| Formula | Symmetry | System | Method | Volume per atom [A^3/atom] | lab value |
|---|---|---|---|---|---|
| CuGe3Sr | I4mm | - | OFR2 | 19.5 | - |
| La2O2Sb | I4/mmm | - | HSE | 23.0 | - |
| SiTe2 | Ibam | - | vdW-DF3-opt1 | 32.8 | - |
| AlBrHgS | P3m1 | - | r²SCAN | 28.2 | - |
| AlNH2 | Cm | - | r2SCAN+D4 | 9.7 | - |
| CsLiCdF6 | P312 | - | GGA-PBEsol | 18.0 | - |
| HgS2Te2Zn3 | P3m1 | - | r²SCAN | 25.5 | - |
| Hf2Mo | Cmcm | +2% uniaxial strain along [010] | HSE12 | 20.2 | - |
| AlBaGeSr | Amm2 | - | r2SCAN+D3(BJ)-ATM+SOC | 33.0 | - |
| cobaltite (AsCoS) | - | - | MS1 | 14.4 | volume 14.49 Å³/atom (diffraction) |
| NiPdSr | Imma | - | HSE | 18.6 | - |
| Al2ScSn | P4/mmm | - | r²SCAN | 19.2 | - |
| CaIn2PbI6 | R3 | - | GGA-PBEsol | 42.8 | - |
| Se2Si | I-42d | - | GGA-PBEsol | 25.5 | Se2Si (Ibam): volume 28.25 Å³/atom (diffraction) |
| CCdN2 | I-42d | - | HSE | 17.1 | CCdN2 (R-3m): volume 13.10 Å³/atom (diffraction) |
| W3Fe | Cmmm | - | HSE | 15.1 | - |
| GaPdPt2 | Fmmm | - | r2SCAN+SOC | 14.9 | - |
| Al2PSb | R-3m | - | PET-OMAD-S (machine-learned potential) | 19.2 | - |
| Cd2In2S8Zn3 | F222 | -2.4% biaxial strain in the (001) plane | r²SCAN | 22.7 | - |
| Mg4ScSr | F-43m | +0.8% uniaxial strain along [110] | BEEF-vdW | 27.2 | - |
| AgGe2PdY | I-4m2 | - | HSE | 18.8 | - |
| S3Y2 | C2/m | - | GGA-PBEsol | 25.0 | S3Y2 (P21/m): volume 23.57 Å³/atom (293 K, diffraction) |
| ZrTi3C4 | Pm-3m | - | GGA-PBEsol | 10.7 | - |
| NaSi | P3m1 | - | r2SCAN+D3(BJ) | 25.4 | NaSi (C2/c): volume 24.23 Å³/atom (293 K, diffraction) |
| MgCd2Zn4O7 | Cm | -0.5% biaxial strain in the (001) plane | PBE0 | 10.6 | - |
| Cu3SnTe4 | I-42m | - | r²SCAN | 27.6 | - |
| RbKO2 | C2/c | +2.25% uniaxial strain along [001] | LDA | 19.1 | - |
| HfTiSi4 | C2/m | - | HSE | 15.0 | - |
| Al3N4Sc | Amm2 | - | GGA-PBEsol | 11.4 | - |
| La3LuO6 | P3m1 | at 20 GPa | HSE | 13.6 | - |
| fluorite-type NiSi2 | - | - | MACE-MPA-0 (machine-learned potential) | 13.5 | volume 13.17 Å³/atom (diffraction) |
| CuGa2HfPd | I-4m2 | - | LDA | 15.2 | - |